Calculated properties

GeBrI [C2/m] | r2SCAN+rVV10 | calculated smallest direct gap 2.330 eV
tellurium disulfide [P4_12_12] | HSE06 | calculated smallest direct gap 1.831 eV
ZnCd2Se3 [P3m1] | HSE06 | calculated smallest direct gap 1.609 eV [expt.: ZnCd2Se3 (alloy, P63mc): band gap = 1.99 eV (295 K, photoluminescence)]
MgSnBr6 [R-3], (0001) in-plane biaxial strain of -1.5% | GW (G0W0@HSE06) | calculated smallest direct gap 3.229 eV
Na2BaSnCl6 [R3], on the lattice of Na2SrSnCl6 | B3LYP+SOC | calculated smallest direct gap 5.120 eV
Al6AsP3Sb2 [P1] | LMBJ | calculated smallest direct gap 1.393 eV
BTe [P-3m1] | r2SCAN+rVV10 | calculated smallest direct gap 2.779 eV
strontium orthostannate [Cmce], (100) in-plane biaxial strain of -1% | HSE06 | calculated smallest direct gap 4.931 eV | energy relative to the unstrained cell 2.379 meV/atom | mean in-plane stress, positive in tension -2.601 GPa [expt.: unstrained Sr2SnO4 (Cmce): optical gap = 4.6 eV (roughly, at an unstated temperature, by optical absorption)]
InGa2N3 [Imm2], (100) in-plane biaxial strain of -1% | DD-PBE0 | calculated smallest direct gap 1.783 eV
La2Zr2O7 [C2/m] | optB86b-vdW | calculated smallest direct gap 4.183 eV
titanium dioxide-II [Pbcn], (001) in-plane biaxial strain of -1% | GFN1-xTB (tight binding) | calculated smallest direct gap 1.993 eV [expt.: unstrained TiO2 (anatase, I41/amd): smallest direct gap = 3.5 eV]
β-sodium disulfide, (0001) in-plane biaxial strain of +3% | PBE0@PBE | calculated smallest direct gap 3.200 eV